Crystal	Space group	Theory	K<sub>0</sub> [GPa]	measured
L10 PdAg	P4/mmm, tetragonal	r2SCAN+rVV10	151	-
ZrSnO<sub>4</sub>	P2/c, monoclinic	DFT-r2SCAN	183	-
Ir<sub>3</sub>Sb<sub>3</sub>Te<sub>8</sub>	Cmcm, orthorhombic	DFT-r2SCAN	25	-
Mg<sub>3</sub>B<sub>2</sub>O<sub>2</sub>	R-3m, rhombohedral	DFT-r2SCAN	158	-
Ti<sub>2</sub>NbAl<sub>3</sub>	Cmmm, orthorhombic	DFT-r2SCAN	132	-
Cr3Si-type triniobium aluminide	-	DFT-r2SCAN	168	bulk modulus = 177 GPa (powder)
scandium tantalate	I-4m2, tetragonal	DFT-r2SCAN	182	-
Cd<sub>4</sub>Ti<sub>8</sub>N<sub>7</sub>	P-3m1, trigonal	DFT-r2SCAN	160	-
rocksalt titanium carbide	-	DFT-PBEsol	268	bulk modulus = 242 GPa (NaCl structure, from elastic constants)
TiWO<sub>5</sub>	C2, monoclinic	r2SCAN+U	145	-
CuBSeS	Pna21	DFT-r2SCAN	108	-
RbAgZrSeS2	P21/m	DFT-r2SCAN	35	-
GaSiAs	Cmc21	r2SCAN+rVV10	80	-
strontium orthoplumbate	Pbam, orthorhombic	DFT-PBEsol	102	-
rubidium niobate	Pm-3m, cubic	DFT-PBEsol	188	-
ZrTc<sub>4</sub>Ge<sub>2</sub>	R-3m, rhombohedral	DFT-r2SCAN	180	-
TlAlS<sub>2</sub>	C2/c, monoclinic	DFT-r2SCAN	36	-
Ga<sub>3</sub>I	I-42d, tetragonal	r2SCAN+rVV10	32	-
Zn<sub>3</sub>Si<sub>7</sub>P<sub>6</sub>	I-43m, cubic	DFT-r2SCAN	93	-
pyrochlore Hg<sub>2</sub>Ru<sub>2</sub>O<sub>7</sub>	-	DFT-r2SCAN	182	-
GaAl<sub>2</sub>P<sub>3</sub>	Cc, monoclinic	DFT-r2SCAN	89	-
Hf3SnC2Sb	R3m	DFT-r2SCAN	58	-
RhInSn	F-43m, cubic	DFT-PBEsol	109	-
Y<sub>2</sub>AuIn	Fm-3m, cubic	DFT-r2SCAN	76	-